- Mo8 V1 (I4/mmm, tetragonal): HSE06 density of states within about 0.4 eV of the Fermi energy 0.453 states/eV per atom
- Co1 V3 (Pm-3n, cubic), substitutional platinum on the cobalt site (Pt(Co)), site fraction 1/8: MACE-MPA-0 (machine-learned potential) substitutional energy -0.91 eV
- Hf1 Pt1 Se6 Sn1, neutral hafnium-on-tin antisite defect (HfSn) in a sheet, 36-site supercell: rev-vdW-DF2 IP 5.92 eV
- Ni1 Pt2 W1 (I4/mmm, tetragonal), (100)-oriented surface, 9.5-Å-thick slab: HSE06 (remark: doubtful: it includes the strain energy of another functional's geometry) surface energy γ 2.73 J/m²
- Ta3Te4 (P63/m): PET-OMat-S (machine-learned potential) incompressibility 61 GPa
- Au1 In1 Zr1 (P6₃/mmc, hexagonal), (11-20)-oriented surface, 7.2-Å-thick slab: PBEsol surface energy γ 1.45 J/m²
- Hf1 Nb2 Sb1 (Cmcm, orthorhombic), (001)-oriented surface, 3.6-Å-thick slab: r2SCAN E_vac − EF 3.61 eV
- Hf3Zr2C2N3 (C2/m), Ti substituting for Hf (next to 3 C and 3 N), 1 in 9: HSE03 density of states within about 0.4 eV of the Fermi energy 0.199 states/eV per atom
- N1 Ni2 Ti6 (C2/m, monoclinic), (100)-oriented surface, 15.1-Å-thick slab: SevenNet-0 (machine-learned potential) surface energy γ 1.78 J/m²
- L10 FeNi: PBEsol volume 10.8 Å³ per atom [experiment: volume 11.49 Å³/atom (diffraction)]
- Al4 Ba2 Cu1 Ga3 (P-4m2, tetragonal), neutral vacancy on the gallium sublattice (VGa) (4-fold site), relative to the pure elements, supercell of 30 atoms: PBEsol defect formation energy 1.31 eV
- Bi2 Sb1 Sc1 Te6 (Pm, monoclinic), sheet, 1-layer-thick film: LDA (remark: doubtful) IP 5.56 eV